First-principles data

formula	symmetry	case	functional	remark	result	experiment
NbO	Pm-3m	+1% uniaxial strain along [111]	HSE06	-	volume 12.4 Å^3/atom	unstrained NbO (Pm-3m): volume = 12.44 Å³/atom (diffraction)
PdIr	R-3m, no. 166	-	vdW-DF2	-	ρ0λ within the basal plane 5.017 10⁻¹⁶ Ω m²; bulk resistivity × MFP, c direction 4.829 10⁻¹⁶ Ω m²	-
RbIBr2 (rubidium dibromoiodide)	R-3m, no. 166	in the CsIBr2 lattice	r2SCAN	-	lowest zone-center optical phonon frequency (negative if imaginary) 28.10 cm⁻¹; mean high-frequency relative permittivity 3.355; direction-averaged n(0) 1.832; refractive index difference ne − no 0.593	-
LuSbS	I4/mmm, no. 139	-	mBEEF	-	electronic density of states near the Fermi level (within about 0.2 eV) 0.050 states/eV per atom	-
Ru2La2GeSi	P4mm, no. 99	at 6 gigapascals	HSE06	-	electronic density of states near the Fermi level (within about 0.2 eV) 0.634 states/eV per atom	-
SnAlAgTe4	I-4, no. 82	-	r2SCAN+rVV10	doubtful: it includes the strain energy of another functional's geometry	enthalpy of formation -0.30 eV per atom	-
SrMg2Zr2O7	Imm2	-	r2SCAN+D3(BJ)	-	me* 0.56 mₑ	-
AlAg2Sr	R3m, no. 160	in the SrAg2Zn lattice	HSE06	-	calculated band gap 0.00 eV	-
Zn2AgCuRb2Se4	C2/m, no. 12	under uniaxial strain of -1.6% in the [100] direction	HSE06	-	calculated band gap 2.69 eV	-
Hg7S5Te2	R3m	-	PBEsol	without LO-TO splitting	highest Γ-point phonon frequency 274 cm⁻¹	-
TiNb4CN4	P-6m2, no. 187	-	PBEsol	-	resistivity ρ at 300 K 23.6 μΩ cm	-
Al2NiCo	P4/mmm, no. 123	-	r2SCAN	without LO-TO splitting	highest Γ-point phonon frequency 392 cm⁻¹	-
GeSH2	Cm, no. 8	-	rev-vdW-DF2	without LO-TO splitting	highest Γ-point phonon frequency 4251 cm⁻¹	-
GaMg2AgO4	I-42m, no. 121	-	PBEsol	-	volume 12.6 Å^3/atom	-
CdZnSSe	Cm, no. 8	at 1.5 gigapascals	HSE06	-	calculated minimum vertical band gap 2.194 eV	Cd0.5Zn0.5S0.5Se0.5 (wurtzite, P63mc): band gap = 2.43 eV (film, 300 K, optical transmission)
SrTe (strontium telluride)	Pm-3m, no. 221	in the BaTe lattice	r2SCAN	without LO-TO splitting	highest Γ-point phonon frequency 34 cm⁻¹	-
GaIn3P3Sb	Pmm2, no. 25	-	HSE06	-	volume 26.2 Å^3/atom	-
AlIn3NSb3	Amm2, no. 38	[010], [001] shear strain component = +4.5%	PBEsol	-	electronic density of states near the Fermi level (within about 0.2 eV) 0.260 states/eV per atom; energy difference ΔE with respect to the unstrained lattice 3.657 meV per atom; shear stress τ 0.949 GPa	-
IrW	P4/mmm, no. 123	-	r2SCAN	-	basal-plane ρe-ph at room temperature 7.476 μΩ cm; phonon-limited resistivity along the c axis at room temperature 8.110 μΩ cm; electron-phonon coupling constant λ 0.365; electron MFP at room temperature 12.91 nm	-
GaY3Se2	Immm, no. 71	biaxially strained by +1% in the (001) plane	HSE03	-	calculated band gap 0.00 eV	-
AlAgCl3Br	P1, no. 1	-	SevenNet-0+D3(BJ) (machine-learned potential)	-	enthalpy of formation -1.26 eV per atom	-
Ca2GeAl	Cmcm	-	PET-OMAD-S (machine-learned potential)	-	VRH shear modulus G 28.71 GPa; polycrystalline Young's modulus (Hill) 71.56 GPa; νH 0.246; aggregate compressional wave velocity VP 5.148 km s⁻¹; polycrystalline shear wave velocity 2.986 km s⁻¹; ΘD (elastic) 346.0 K	-
GaHCl	I4/mmm, no. 139	-	PBEsol	doubtful: two programs disagree under PBEsol	volume 23.9 Å^3/atom	-
NbTa3Pt4	I4/mmm, no. 139	-	r2SCAN	-	volume 16.1 Å^3/atom	-